Computed values

formula, space group, case, measured, method, remark, maximum local spin moment [μB]
Ti2Cl3I2Br, Pm, -, -, r²SCAN, -, 0.000
CdBeSeTe, P3m1, "Bi_Se, 1/9 substitution", -, r²SCAN, -, 0.119
manganese sulfide MnS, R-3m, -, "MnS (α, Fm-3m): ordered moment 5 μB (for Mn, low temperature, neutron diffraction)", GGA-PBEsol, -, 3.968
calcite-type AlBO3, -, "Sn_Al, 1/8 substitution", -, GGA-PBE, doubtful, 0.422
4H-SnS2, -, "P_S (site 2 of 2), 1/16 substitution", -, PBE+D3(BJ), -, 0.203
CdCl2-type NiI2, -, "2D form, 3-layer stack", -, LDA (VWN), not the ground state, 1.159
FeSbO4, Cmmm, -, -, r2SCAN+rVV10, -, 3.940
2H-BaMnO3, P63/mmc, "(11-20) face, 8.6 Å thick", -, GGA-PBE, not the ground state, 2.332
MnMoO4, P2/c, -, -, GGA-PBE, "not the ground state; doubtful: the moment doesn't fit the electron count, so bands are partly filled on this k-mesh", 2.786
SiO2, P-1, "V_Si[0] (site 1 of 2), 36 atoms/cell", -, HSE06@PBE, "doubtful: differences from other cells or methods may come from unequal k-meshes, smearings or other settings", 0.586
magnesium nickel oxide MgNiO2, R-3m, -, -, DFT-LDA, -, 1.506
Mg-La-Tl-Ga compound Mg3La3TlGa2, P3, "V_Ga[0] (next to 3 La and 6 Mg), 27 atoms/cell", -, PBEsol0, -, 0.137
Fe3NiO4, Pmmm, under +1% of biaxial strain in the (001) plane ({110} on the underlying cubic axes), -, GGA-PBEsol, -, 3.662
GeCrTe3, R-3, "2D form, 1 monolayer", -, r2SCAN+rVV10, -, 3.271
manganite (HMnO2), -, -, -, r²SCAN, -, 3.207
brucite-type H2FeO2, -, "2D form, 2-layer stack", -, LDA+U, -, 3.607
rhombohedral CrCl3, R-3, -, "ordered moment 2.86 μB (for Cr, at 5.5 K, by neutron diffraction, on a single crystal)", mBJ, -, 2.753
M'-YTaO4, P2/c, "P_O (4-fold site), dopant: P, 6.25%", -, GGA-PBEsol, -, 0.241
zinc tin oxide ZnSnO3, R32, "N_O (site 2 of 2), 1/24 substitution", -, GGA-PBE, doubtful, 0.474
Fe3PdN, Pm-3m, -, -, HSE, -, 3.014
magnesium manganese oxide MgMnO3, R-3, -, "ordered moment 2.527 μB (for Mn, 3 K, powder neutron diffraction)", DFT-LDA, -, 2.573
zinc oxide ZnO, -, "(10-10) thin film, thickness ≈ 11 Å, Ni substituted for the outermost Zn", -, GGA-PBE, -, 1.490
wurtzite AlN, -, "Ge_Al, 1-in-18 doping, with -0.5% equibiaxial strain parallel to (0001)", -, PBE+D3(BJ), -, 0.203
FeNiHf2O6, R3, "Ga substituting for Hf (site 1 of 2), 25% Ga", -, GGA-PBEsol, -, 3.791
Co-Pd compound Co2Pd, P-3m1, -1% biaxial strain in the (0001) plane ({111} of the parent cubic lattice), -, MS2, -, 1.877
Si12CN15, P-6, -, -, GGA-PBEsol, -, 0.349
nickel bismuth titanium sulfide NiBi2TiS6, R3, -, -, GGA-PBEsol, not the ground state, 1.096
manganese titanium oxide MnTiO3, R3c, -, "ordered moment 3.9 μB (for Mn, 2 K, neutron diffraction)", LDA+U, -, 4.470
hafnium zirconium oxide HfZr3O8, P-4m2, "Y_Zr (site 1 of 2), dopant: Y, 16.7%", -, GGA-PBE, -, 0.089
niobium vanadium oxide NbVO4, I41md, -, -, r²SCAN, -, 1.401
copper vanadium oxide CuV2O6, P-1, "(100) face, 13.8 Å thick", -, GGA-PBEsol, -, 0.548
vanadium chromium oxide VCr2O6, P42/mnm, "(001) face, 8.6 Å thick", -, GGA-PBEsol, -, 2.169